Pb3Zr5As in P63/mcm, neutral Zr vacancy (8-fold site), 36-atom cell
functional: LDA
electronic density of states near the Fermi level (within about 0.4 eV): 0.610 states/eV per atom

HfRu2Si2 in I4/mmm, (100) surface, 8.1 Å film
functional: WC
remark: doubtful: it includes the strain energy of another functional's geometry
γ_surf: 2.7 J/m²

AlPt2CaSi in P4/nmm, neutral interstitial C atom, 30-atom cell
functional: r2SCAN
electronic density of states near the Fermi level (within about 0.4 eV): 0.372 states/eV per atom

Ag5In4 in P-1
functional: HSE06
electronic density of states near the Fermi level (within about 0.2 eV): 0.281 states/eV per atom

Cu2SiSSe2 in Cmc21
functional: PET-OMAD-S (machine-learned potential)
incompressibility: 77 GPa

NiBaSb in P213, (110) slab, 9.7 Å film
functional: HSEsol
calculated band gap: 0.0 eV

Pb4O2SBr2 in C2/m, (010) surface, 4.1 Å film
functional: HSE06
electron affinity χ: 2.5 eV

Ga4SeS3 in C2/m
functional: rVV10
calculated maximum bandgap in the neighbourhood of the Fermi energy: 0.828 eV
calculated energy of the lowest unoccupied state relative to the highest occupied state: 0.828 eV

CuMg3S2Te2 in C2
functional: PBEsol
formation enthalpy: -0.8 eV atom⁻¹

FeSi2 in Cmce, Cr substituting for Fe (site 2 of 2), 1 in 8
functional: HSE06
calculated energy of the lowest unoccupied state relative to the highest occupied state: 0.953 eV

InSn3 in I4/mmm, Cd substituting for In, 1 in 9
functional: LDA
substitutional energy: 0.2 eV

β-InSe, Hg incorporated on the In sublattice, 1 in 16
functional: HSE06+D3(BJ)
calculated maximum bandgap in the neighbourhood of the Fermi energy: 0.793 eV
calculated energy of the lowest unoccupied state relative to the highest occupied state: 0.000 eV
observed: undoped InSe (P63/mmc): band gap = 1.34 eV (12 K, photoluminescence)

GaPdBa in P213
functional: r2SCAN
cell volume per atom: 27 Å3/atom

ZnPt4Sc5 in P4/mmm, (101) slab, 13.0 Å film
functional: HSE06
remark: doubtful: it includes the strain energy of another functional's geometry
γ_surf: 1.8 J/m²

BSe, Si incorporated on the B sublattice in a sheet, 1 in 32
functional: r2SCAN
net spin magnetisation per cell: 1 μ_B
maximum site-projected spin moment: 0.065 μ_B

Cu2Te in C2/m, neutral Cu vacancy (11-fold site), 24-atom cell, Te-rich
functional: optB88-vdW
remark: doubtful: it includes the strain energy of another functional's geometry
ΔEf: 0.3 eV

Sb2H8IBr in P4mm
functional: rev-vdW-DF2
incompressibility: 17 GPa

PdRhIrFe in P4mm
functional: SCAN
electronic density of states near the Fermi level (within about 0.4 eV): 0.944 states/eV per atom
maximum site-projected spin moment: 3.213 μ_B

ScZrBi in P4/nmm, (100) surface, 10.6 Å film
functional: r2SCAN
electronic density of states near the Fermi level (within about 0.2 eV): 1.034 states/eV per atom

Al3GaLa in I4mm, (100) slab, 6.4 Å film
functional: r²SCAN+rVV10+SOC
electronic density of states near the Fermi level (within about 0.2 eV): 0.273 states/eV per atom

BiTh in Imma
functional: HSE06
electronic density of states near the Fermi level (within about 0.4 eV): 0.755 states/eV per atom

Pt4SeS3O16 in Imm2
functional: r2SCAN
remark: doubtful: the cell and its end members may not have kept one structure
alloy formation enthalpy from the Cmcm parent compounds PtSeO4 and PtSO4: 1.818 meV per atom

SnCu2Ca2 in C2/c
functional: HSE06
electronic density of states near the Fermi level (within about 0.4 eV): 0.261 states/eV per atom

SnCe in P63/mmc, (10-10) slab, 7.5 Å film
functional: BEEF-vdW
electronic density of states near the Fermi level (within about 0.2 eV): 4.503 states/eV per atom

InSb3Te6 in Pm
functional: r²SCAN+D3(BJ)
mass per unit volume: 6.389 g/cm3
mean NN distance: 2.984 Å
lattice constant a: 7.370 Å
b-axis length: 4.284 Å
unit-cell edge length c: 10.51 Å
cell angle beta (conventional cell): 102.7 °

Cu2GeSe3 in P31m, neutral Se vacancy (next to 2 Cu and 2 Ge), 36-atom cell, from the pure elements
functional: r2SCAN
ΔEf: 0.5 eV

AgRbSe3 in C2/c, Cl incorporated on the Se sublattice (4-fold site), 1 in 18
functional: HSE06
calculated maximum bandgap in the neighbourhood of the Fermi energy: 1.263 eV
calculated energy of the lowest unoccupied state relative to the highest occupied state: 0.000 eV

Ga2Mo2Ti in P4/mbm, (100) slab, 16.7 Å film
functional: r2SCAN
electronic density of states near the Fermi level (within about 0.2 eV): 0.608 states/eV per atom

VMnYSi2 in I-4m2, (100) slab, 3.8 Å film
functional: PBEsol
remark: doubtful
electron work function: 3.9 eV

Ag2PdMg4 in R-3m, Hg incorporated on the Ag sublattice, 1 in 8
functional: rev-vdW-DF2
electronic density of states near the Fermi level (within about 0.4 eV): 0.305 states/eV per atom

RuRhAl4 in Cmmm
functional: BEEF-vdW
electronic density of states near the Fermi level (within about 0.4 eV): 0.438 states/eV per atom
alloy formation enthalpy from the I4/mmm parent compounds RuAl2 and RhAl2: 30.07 meV per atom

Sn2AgSe3 in Immm
functional: PET-OMat-S (machine-learned potential)
Voigt–Reuss–Hill shear modulus: 17.69 GPa
modulus of elasticity (Hill average): 47.77 GPa
Voigt-Reuss-Hill Poisson ratio ν_VRH: 0.350
longitudinal wave speed cL in a polycrystal: 3.454 km s⁻¹
transverse elastic wave velocity in the polycrystal: 1.660 km s⁻¹
elastic Debye temperature θD: 189.8 K